Computed values

1. CaTaO3 (space group Imma): HSE computed band gap Eg 0.00 eV
2. TlBiSTe (space group R3m), on the lattice of KBiSTe: DD-RSH-CAM computed band gap Eg 0.92 eV
3. MgTaN2 (space group I41/amd): optB86b-vdW computed band gap Eg 0.00 eV
4. TiNbAu (space group P4/nmm): MS1 computed band gap Eg 0.00 eV
5. Mg2SbAs3 (space group C2): HSE computed band gap Eg 1.48 eV
6. K5ClI4 (space group Immm): DD-RSH-CAM+SOC computed band gap Eg 6.31 eV
7. Hf2Ge (space group I4/mcm), +4.5% shear strain between [001] and [110]: HSE computed band gap Eg 0.00 eV; vs experiment: unstrained Hf2Ge (I4/mcm): band gap 0 eV (metallic, no gap)
8. LaPtAsO6 (space group P312), on the lattice of LaPtSbO6: GW (G0W0@HSE06) computed band gap Eg 4.56 eV
9. langasite-type Ca3Ga3Si2NbO14: LDA computed band gap Eg 3.65 eV
10. Pt4Pd3Au5 (space group Cm): LDA computed band gap Eg 0.00 eV
11. Cu2CdGeSSe3 (space group Cm): HSE12s computed band gap Eg 1.24 eV
12. Ge2SeS (space group Pmc21): SCAN computed band gap Eg 1.21 eV; vs experiment: Ge2SeS (alloy, Pnma): band gap 1.38 eV (polarised absorption and photoreflectance)